Calculated properties

When NaZn2Ge2 in I4/mmm (-2% uniaxial strain along [001]) is calculated with LDA, the cell volume per atom is 17.7 Å^3/atom.
When AlB2-type hafnium diboride is calculated with PET-OMat-S (machine-learned potential), the cell volume per atom is 10.0 Å^3/atom. In experiments on it, the volume is 9.90 Å³/atom (diffraction).
We ran PET-MAD-S 1.6 (machine-learned potential) on InBN2 in R3m, rhombohedral and found that its lowest optical-branch frequency at the BZ center (negative for an imaginary mode) is 163.0 cm⁻¹.
When Pb3SeTe2 in P-3m1, trigonal is calculated with PET-OMat-S (machine-learned potential), the ΔHf is -0.46 eV/atom.
When Mo5Ni in P-6m2, hexagonal is calculated with PBEsol, the ΔHf is 0.34 eV/atom.
We ran PBE on hexagonal BaTiS3 in P63/mmc and found that its unit-cell parameter a is 6.811 angstrom, its cell length c is 5.840 angstrom, its calculated density is 3.983 g cm⁻³ and its nearest-neighbor distance averaged over all atoms is 2.630 angstrom. As measured, BaTiS3 (P63/mmc) has a = 6.743, c = 5.832 Å (2H-BaNiO3 type).
We ran PET-OMat-S (machine-learned potential) on GaAlP2 in P3m1, trigonal (uniaxial strain ε = +1.5% along [11-20]) and found that its cell volume per atom is 21.0 Å^3/atom.
We ran r2SCAN on BaSrTi2O6 in P4/mmm (-1% biaxial strain in the (110) plane) (remark: doubtful) and found that its hole eff. mass (directional harmonic avg.) is 1.176 m_e.
We ran r2SCAN on HfCoSi in F-43m and found that its total magnetic moment per atom is 0.32 μB/atom.
When HfGeW2O10 in Pmm2, orthorhombic is calculated with LDA, the calculated E_gap is 0.00 eV.
We ran PBE+D3 on CdHgBr4 in P-4m2, tetragonal ((001) in-plane biaxial strain of +0.75%) and found that its cell volume per atom is 33.8 Å^3/atom.
When CdZnO2 in R3m, rhombohedral (uniaxial strain ε = +3% along [0001]) is calculated with PET-OMat-S (machine-learned potential), the lowest optical-branch frequency at the BZ center (negative for an imaginary mode) is 68.49 cm⁻¹.